First-principles data

Q: What does r²SCAN give for TaCrN2 in Imm2 (at the lattice parameters of TaNbN2)?
A: The magnetic moment per atom is 0.3 Bohr magnetons per atom.

Q: What does r²SCAN give for sinoite (Si2N2O)?
A: The arithmetic mean of the Voigt and Reuss shear moduli is 101.9 GPa, the Hill Young's modulus EH is 244.5 GPa, the Poisson's ratio from the Hill-averaged bulk and shear moduli is 0.200, the longitudinal sound velocity vl (polycrystalline) is 9.842 km/s and the transverse acoustic velocity vT in polycrystalline form is 6.028 km/s.
Experiment gives it a shear modulus of 100 GPa (ceramic, extrapolated to zero porosity, MgO additive, ultrasonic phase comparison), a Young's modulus of 220 GPa (ceramic, hot-pressed) and a Poisson's ratio of 0.2 (polycrystal, 100% dense, ultrasonic pulse-echo overlap and resonance).

Task: estimate the r²SCAN result for ordered TaAs0.5P0.5 in Imm2.
Answer: N(E) within ~0.2 eV of EF 0.124 states/eV per atom

Q: What does GGA-PBE give for B1 InN (at the lattice parameters of ScN)?
A: The arithmetic mean of the Voigt and Reuss shear moduli is 138.7 GPa, the Hill Young's modulus EH is 357.5 GPa, the C11 is 473.3 GPa, the C12 is 186.7 GPa and the C44 is 135.7 GPa.

Q: What does GGA-PBE give for CsGeBrI2 in Cm?
A: The formation energy per atom is -1.1 eV/atom.

Task: estimate the GGA-PBE result for L11 NiCu in R-3m.
Answer: average vF 3.332 10⁵ m/s

Task: estimate the GGA-PBEsol result for Ti2TaWAl8 in Imm2 (uniaxial strain ε = -0.75% along [100]).
Answer: first-shell Ta bond distance (max.) 3.078 Å and mean transverse normal strain 0.230 %

Task: estimate the GGA-PBEsol result for ordered W0.25Mo0.75N in P2/m ((010) biaxial strain, ε = +1.2%).
Answer: calculated energy band gap 0.0 eV

Q: What does PET-MAD-S 1.6 (machine-learned potential) give for LaGaO3 in Imma (+1.5% biaxial strain in the (010) plane, other dimensions held)?
A: The strain energy per atom is 6.701 meV/atom and the average in-plane normal stress (+ tensile, − compressive) is 5.863 GPa.

Q: What does GGA-PBEsol give for Hf2TiSnO8 in Immm (uniaxial strain ε = -0.75% along [010])?
A: The a-axis lattice constant is 6.320 Å, the cell parameter along the b axis is 6.636 Å, the cell parameter along the c axis is 6.737 Å, the crystal density is 7.658 g/cc, the average nearest-neighbour interatomic distance is 2.002 Å and the shortest bond length from Hf to its first coordination sphere is 2.056 Å.

Q: What does PET-OMAD-S (machine-learned potential) give for Zn2AsBr in R3m (uniaxial strain ε = +2.25% along [11-20])?
A: The cell volume per atom is 25 Å3/atom.

Task: estimate the PET-MAD-S 1.6 (machine-learned potential) result for TaSi4C5 in R3m.
Answer: cell volume per atom 11 Å3/atom